DFT results

When Pt2Mo-type MoNi2 is calculated with SevenNet-l3i5 (machine-learned potential), the volume is 12.4 Å³/atom.
We ran r2SCAN on HfSi [P63/mmc, No. 194] and found that its volume is 23.7 Å³/atom. Measurements on HfSi (Pnma) find a volume of 16.97 Å³/atom (diffraction).